compound, space group, case, functional, result, expt.
ReNa₂Br₆, P2₁/c, -, r2SCAN+rVV10, maximum atomic magnetic moment μ_max 1.98 μ_B; μ0M 0.00 T; FM stabilisation energy against the most favourable competing order -12 meV per magnetic atom, -
wakefieldite (VYO₄), -, -, r2SCAN, r2SCAN Boltzmann-transport lattice thermal conductivity κl along the best-conducting direction at room temperature 11.48 W/(m K), -
Ba2NiUO6, Fm-3m, -, "r2SCAN+U, at 300 K with vibrations", "finite-temperature volume V at room temperature (r²SCAN+U, vibrations included) 14.75 Å³ per atom", -
Fe₁₄CrSi, Cmmm, -, r2SCAN, atomic volume 12 Å³ per atom, -
YZnGe, P63/mmc, -, r2SCAN, lowest principal value of ρe-ph at room temperature from r2SCAN with any correction for spin-orbit interaction 25.04 μΩ cm, -
α-CsReO4, I41/amd, -, HSE06, calculated lowest direct bandgap 5.89 eV, -
BaPd2S4, P21/m, -, r2SCAN+rVV10, shear modulus G 22 GPa; Young modulus 59 GPa, -
NiP3, Im-3, -, r2SCAN, atomic volume 15 Å³ per atom, volume = 14.92 Å³/atom (diffraction)
MnSb₂O₆, P-31m, -, r2SCAN+U, shear modulus G 60 GPa; Young modulus 156 GPa, -
ordered AlSb₀.₂₅As₀.₇₅ (331) surface, P-43m, -, r2SCAN+rVV10, surface energy per unit area 1.1 J/m^2, -
Ir₈YSr₃, P-4m2, -, r2SCAN, volumetric mass density 13.93 g cm⁻³; signed distance to the hull of all other phases (positive above) 28 meV per atom; cohesive energy 6.02 eV per atom; DOS at EF 0.69 per eV per atom, -
GaZn₂CuTe₄, I-42m, -, HSE06, "a-axis lattice thermal conductivity at room temperature (BTE, HSE06) 10.51 W/(m K); b-axis lattice thermal conductivity at room temperature (HSE06, phonon BTE) 10.51 W/(m K); c-axis κl at room temperature obtained by solving the BTE at the HSE06 level 10.97 W/(m K); Λ50 at room temperature (phonon BTE, HSE06) 187.1 nm; directionally averaged lattice thermal conductivity κL of the isotopically pure crystal at room temperature from the HSE06 phonon BTE 10.90 W/(m K); relative contribution of four-phonon processes to the scattering of heat-carrying modes at room temperature, from the Boltzmann transport equation with HSE06 14.7 %", -
In₂Zn₅S₈, I-4m2, -, r2SCAN, clamped-ion permittivity ε∞ computed with the r2SCAN functional 5.56, -
PbAl2O(BO3)2, R32, -, HSE06, maximum directional lattice thermal conductivity κ_lat at room temperature (BTE with HSE06 force constants) 2.36 W/(m K), -
two-layer pseudowollastonite (CaSiO₃), -, -, "r2SCAN, on the structure from r2SCANh", r2SCAN electronic dielectric constant ε∞ 2.71, -
SiS, Cmc2₁, -, r2SCAN+D4, "lattice thermal conductivity κa at room temperature from r2SCAN BTE calculations 16.34 W/(m K); phonon thermal conductivity along b at room temperature from r²SCAN Boltzmann transport calculations 0.98 W/(m K); lattice thermal conductivity along the c axis at room temperature (BTE, r2SCAN) 13.98 W/(m K); fractional four-phonon contribution to the inverse lifetime of heat-carrying phonons at room temperature from Boltzmann transport theory at the r2SCAN level 22.7 %; phonon mean free path at which the normalized cumulative κL reaches 0.5 (BTE with r2SCAN, T = 300 K) 18.2 nm; directionally averaged lattice thermal conductivity κl at room temperature for a monoisotopic composition (Peierls–Boltzmann equation, r2SCAN) 10.56 W/(m K)", -
Bi₂OSe₂, P4/nmm, -, r2SCAN+rVV10, atomic volume 24 Å³ per atom, -
RuMo₅Nb₆, Immm, -, r2SCAN, "ρ(300 K) for 8 nm × 8 nm wire (r2SCAN, SOC-corrected where applicable) 16.0 μΩ cm; Drude relaxation time at room temperature (r2SCAN, with any spin-orbit correction) 15.4 fs; r2SCAN Ziman electron-phonon resistivity at 77 K, SOC-corrected where applicable 0.86 μΩ cm; plasma frequency (r2SCAN, with any SOC correction) 6.50 eV; r2SCAN phonon-limited temperature coefficient of resistivity α at room temperature with any correction for spin-orbit coupling 0.379 % per K; ρ_max/ρ_min over directions (r2SCAN, SOC-corrected where applicable) 1.19", -
RuAsTe, P21/c, -, r2SCAN+rVV10, ΔEf -0.5 eV per atom, -
Sr2TeCl2, P-3m1, -, r2SCAN+rVV10, r2SCAN Boltzmann-transport lattice thermal conductivity κl along the best-conducting direction at room temperature 3.12 W/(m K), -
Ti₆Na₂O₁₃, C2/m, -, r2SCAN, r2SCAN Boltzmann-transport lattice thermal conductivity κl along the best-conducting direction at room temperature 2.54 W/(m K), -
Ag2CdSnTe4, I-4, -, r2SCAN, bulk modulus B 41 GPa, -
Zr₂La₂O₅S₂, I4/mmm, -, r2SCAN, atomic volume 18 Å³ per atom, -
MoTeSe, P-3m1, -, r2SCAN+D4, atomic volume 23 Å³ per atom, -
BeNb₄C₂, Cmcm, -, r2SCAN, atomic volume 13 Å³ per atom, -
BaSrNiWO6, F-43m, -, "HSE06, on the structure from r2SCAN+U", high-frequency dielectric constant 4.44, -
CsCl-type AgLa (110) surface, Pm-3m, -, r2SCAN, surface energy per unit area 0.8 J/m^2, -
NbCs₂F₆, P-3m1, -, HSE06 with independent particles, "electronic dielectric constant ε∞ (HSE06, IPA) 2.35; optical absorption coefficient at 193 nm (HSE06 bands) 0.361 per μm", -
Ca5Ga2As6, Pbam, "gap: HSE06, wavelength: 1100, thickness: 500", "r2SCAN with independent particles and HSE06's gap, at long wavelengths", n(0) (IPA) 3.20; long-wavelength birefringence in the independent-particle approximation 0.286, -
ZnCoLa₃, C2/m, -, "phonons alone in PBEsol, at 300 K", 300 K mean free path of conduction electrons 2.0 nm, -
KPb4Se5, C2/m, -, "r2SCAN, from the Fermi surface", average Drude plasma frequency 1.72 eV, -
Nb₂Zr₂C₃, C2/m, -, r2SCAN+rVV10, shear modulus G 143 GPa; Young modulus 350 GPa, -